Simulation summary

Si5GeN8 in Pm, neutral Si vacancy (site 2 of 5), 28-atom cell, from the pure elements | r2SCAN | formation energy 11.98 eV
(100)-oriented BeLiAs surface in P4/nmm, slab thickness = 11.2 Å | HSE06 | electron affinity 2.68 eV
(010)-oriented GaIn<sub>2</sub>As<sub>2</sub>Sb surface in Imm2, slab thickness = 13.1 Å | PBEsol+D3(BJ) | E<sub>vac</sub> − E<sub>VBM</sub> 4.52 eV
(001)-oriented rock-salt SnTe surface, slab thickness = 9.4 Å | PBEsol | E<sub>vac</sub> − E<sub>VBM</sub> 4.12 eV
(001)-oriented MnTe<sub>2</sub> surface in Fd-3m, slab thickness = 10.9 Å | PBE | work function Φ 4.91 eV
K4NaCl5 in I4/m, (001) surface, 9.2 Å film | PBEsol | electron affinity 1.28 eV
ZnMgSi<sub>2</sub>N<sub>4</sub> in Pc, neutral vacant nitrogen site (site 4 of 4), 32 atoms per supercell | PBE | total spin moment per cell 0.999 μB | maximum atom-resolved spin moment 0.159 μB
MoWSe<sub>4</sub> in Cc, free-standing 2D crystal, 1L | PBE+D3(BJ) | electron affinity 3.58 eV
AlBN<sub>2</sub> in P-4m2 | PBEsol+D3(BJ) (remark: doubtful: it includes the strain energy of another functional's geometry) | alloy formation enthalpy from the F-43m parent compounds BN and AlN 334.2 meV/atom
Ni, slab cut parallel to the (110) plane, around 7 angstroms thick, outermost nickel swapped out for platinum | PBEsol | total magnetic moment per atom 0.59 μB/atom
(001)-oriented hexagonal La<sub>2</sub>O<sub>3</sub> surface, slab thickness = 6.0 Å | HSE06 | E<sub>vac</sub> − E<sub>VBM</sub> 6.51 eV
SnGeSe<sub>3</sub>S in Pm | r2SCAN+D3(BJ) (remark: doubtful: it includes the strain energy of another functional's geometry) | enthalpy of formation -0.31 eV atom⁻¹
(11-20)-oriented NiAs-type CrSb surface, slab thickness = 8.0 Å | PBEsol | total magnetic moment per atom 1.50 μB/atom
ZnTe in I-4m2, neutral hydrogen interstitial, biaxially strained by +1.6% in the (001) plane, supercell of 32 atoms, tellurium-rich | PBEsol+D3 (remark: doubtful: it includes the strain energy of another functional's geometry) | formation energy 1.60 eV
(110)-oriented chalcopyrite GaLiSe<sub>2</sub> surface, slab thickness = 4.2 Å | PBEsol | electron affinity 3.51 eV
Cs<sub>2</sub>O in Pnnm | PET-MAD-S 1.6 (machine-learned potential) | V/N 32.3 A^3/atom [experiment: Cs2O (R-3m): volume 33.10 Å³/atom (diffraction)]